First-principles data

IrRh in Pmmn, orthorhombic, (110) face, thickness t = 8.8 Å by DFT-PBEsol → calculated band gap 0.00 eV
ullmannite-type IrSbSe by HSEsol → calculated band gap 1.90 eV
CdI2-type CaI2 in P-3m1, sheet, 1 layer by evGW0@r²SCAN → calculated band gap 7.82 eV; vs measured: bulk CaI2 (P-3m1): band gap 6.0 eV
Zr$_{4}$TiZn in Cmmm, orthorhombic, (100) face, thickness t = 10.8 Å by HISS → calculated band gap 0.00 eV
Pb$_{2}$CdSeTe$_{2}$ in Imm2, orthorhombic, (010) face, thickness t = 9.3 Å by HISS+SOC → calculated band gap 0.80 eV
PtSbAs in P2$_{1}$/c, monoclinic, (001) face, thickness t = 6.3 Å by HISS → calculated band gap 0.00 eV
CaZn$_{3}$Al in I4mm, tetragonal, (100) face, thickness t = 8.3 Å by DFT-PBEsol → calculated band gap 0.00 eV
K2HfH6 in P-62m by DFT-HSE06 → calculated band gap 4.91 eV
PdAuIn in R$\bar{3}$m, rhombohedral by DFT-HSE06 → calculated band gap 0.00 eV
Ba$_{2}$ThCu$_{2}$S$_{5}$ in C2/m, monoclinic, (010) face, thickness t = 4.1 Å by DFT-HSE06 → calculated band gap 2.80 eV; vs measured: bulk Ba2ThCu2S5 (C2/m): band gap 1.86 eV (single crystal, single-crystal optical measurement)
orthorhombic BaCaHgBi₂ in Cmc2₁, (010) surface plane, t_film = 9.3 Å by DFT-HSE06 → calculated band gap 0.39 eV
LiCdPSe4 in I-4, (100) surface, 12.4 Å film by DFT-HSE06 → calculated band gap 2.94 eV
Mg$_{3}$BN$_{3}$ in P4/mmm, tetragonal by TPSS → calculated band gap 0.34 eV
Ti$_{4}$AlSnC$_{2}$ in P$\bar{6}$m2, hexagonal, (11$\bar{2}$0) face, thickness t = 7.7 Å by DFT-r2SCAN → calculated band gap 0.00 eV
InGa$_{4}$Al in C2/m, monoclinic, (100) face, thickness t = 13.5 Å by DFT-HSE06 → calculated band gap 0.00 eV
Mg$_{2}$AlGa$_{3}$Te$_{8}$ in C2, monoclinic by DFT-HSE06 → calculated band gap 2.32 eV
V$_{4}$Cr$_{2}$Mn$_{3}$ in P$\bar{3}$m1, trigonal, (0001) face, thickness t = 14.9 Å by HSEsol → calculated band gap 0.00 eV
filled beta-Mn-type Mo$_{3}$Pd$_{2}$N, (001) face, thickness t = 6.8 Å by DFT-HSE06 → calculated band gap 0.00 eV
Mg$_{3}$ZnW$_{4}$O$_{16}$ in C2, monoclinic by DFT-HSE06 → calculated band gap 4.76 eV
IrZn$_{2}$Ge in P6$_{3}$/mmc, hexagonal, (0001) face, thickness t = 4.1 Å by HISS → calculated band gap 0.00 eV
ScSe$_{2}$ in C2/m, monoclinic, (001) face, thickness t = 20.9 Å by r²SCAN+rVV10 → calculated band gap 0.75 eV
Cu$_{8}$In in I4/mmm, tetragonal, (100) face, thickness t = 11.6 Å by DFT-HSE06 → calculated band gap 0.00 eV
Zr$_{3}$Ti$_{3}$CoSe$_{2}$ in P$\bar{6}$2m, hexagonal by DFT-HSE06 → calculated band gap 0.00 eV
Ta$_{5}$Ga$_{3}$, (100)-oriented film, ca. 10 Å thick, outermost gallium exchanged for aluminum by DFT-HSE06 → calculated band gap 0.00 eV
GeP in R$\bar{3}$m, rhombohedral, two-dimensional structure, 3 layers thick by DFT-r2SCAN → calculated band gap 0.40 eV; vs measured: bulk GeP (C2/m): band gap 0.9 eV
Ta4Mn6NiAu in P-3m1 by DFT-HSE06 → calculated band gap 0.00 eV
Rh3Sn in Pm-3m, (111) surface, 9.0 Å film by SCAN+rVV10 → calculated band gap 0.00 eV
monoclinic double perovskite Sr$_{2}$ScNbO$_{6}$, (010) face, thickness t = 8.5 Å by r²SCAN+rVV10 → calculated band gap 3.34 eV
AuInTe$_{2}$ in I$\bar{4}$2m, tetragonal, (001) face, thickness t = 6.9 Å by HSEsol → calculated band gap 2.24 eV
MgCd$_{2}$S$_{3}$ in Cmc2$_{1}$, orthorhombic, (010) face, thickness t = 7.1 Å by DFT-HSE06 → calculated band gap 3.14 eV
CaAg2SiSe4 in I222 by WC → calculated band gap 0.00 eV
Co$_{3}$NiCu$_{10}$ in C2, monoclinic by DFT-HSE06 → calculated band gap 0.00 eV